DFT results

Crystal & Space group & Case & Method & Remark & Result & expt. \\
\hline
HfTiSi4 & F222 & - & GGA-PBE & - & a 4.939 Å; b-axis length 8.464 Å; lattice parameter c 8.758 Å & - \\
half-Heusler ZnLiN & - & Hg$_{\mathrm{Li}}$, 1 out of 16 & GGA-PBE & - & substitution energy 5.2 eV & - \\
O'3-NiNaO$_2$(100) surface & - & slab thickness = 5.0 Å & r²SCAN & - & specific surface energy 1.3 J m-2 & - \\
GaSe & C2/m & two-dimensional crystal, 2 layers thick & r²SCAN & - & E$_{vac}$ − E$_{VBM}$ 5.3 eV & GaSe (P-6m2): ionisation energy 5.4 eV (ultraviolet photoemission in ultrahigh vacuum) \\
AgP$_2$SbSe$_6$ & C2 & - & PBE+D3(BJ) & - & cell volume per atom 25 Å³/atom & - \\
MnNiZn2 & P4/mmm & (110) surface, 7.4 Å film & DFT-LDA & - & work function 4.8 eV & - \\
Sr2HfTiO6 & I4/m & (100) surface, 11.2 Å film & LDA+U & doubtful: it includes the strain energy of another functional's geometry & specific surface energy 1.4 J m-2 & - \\
WSSe & P$\bar{3}$m1 & two-dimensional crystal, 3 layers thick & PBE0@PBE & - & calculated lowest direct band-gap energy E$_{dir}$ 2.887 eV & WSSe (alloy, P63/mmc): optical gap 1.77 eV (1 layer, micro-photoluminescence peak) \\
YScAlN3 & P3m1 & S substituting for N (next to 3 Sc and 3 Y), 1 in 12 & GGA-PBEsol & doubtful: it includes the strain energy of another functional's geometry & substitution energy 1.5 eV & - \\
LiHg3 & P63/mmc & Mg substituting for Li, under +1.2% of biaxial strain in the (0001) plane, 16.7% Mg & DFT-LDA & - & DOS near E$_F$ (about ±0.4 eV) 0.252 states/eV per atom & - \\
Nb$_2$N$_3$(10$\bar{1}$0) surface & P$\bar{3}$m1 & slab thickness = 10.4 Å & GGA-PBEsol & - & work function 3.5 eV & - \\
AlZnSrSi$_2$ & P3m1 & - & GGA-PBE & - & E$_f$ -0.2 eV/atom & - \\
Ti2SiGe & C2/m & (010) surface, 5.5 Å film & GGA-PBE & - & specific surface energy 1.6 J m-2 & - \\
CuCo(11$\bar{2}$0) surface & R$\bar{3}$m & slab thickness = 5.0 Å & PBE+rVV10L & doubtful: it includes the strain energy of another functional's geometry & specific surface energy 2.3 J m-2 & - \\
NbTaAsP & Imm2 & - & GGA-PBEsol & - & E$_f$ -0.9 eV/atom & - \\
B4 MgSe(11$\bar{2}$0) surface & - & slab thickness = 10.5 Å & GGA-PBEsol & - & specific surface energy 0.5 J m-2 & - \\